When beta-gallium oxyhydroxide (space group Pmn21, #31) is calculated with HSE06, the calculated Eg is 5.3 eV. Experiment gives GaO(OH) (Pnma) a band gap of 4.9 eV (nanostructure, UV-vis absorption).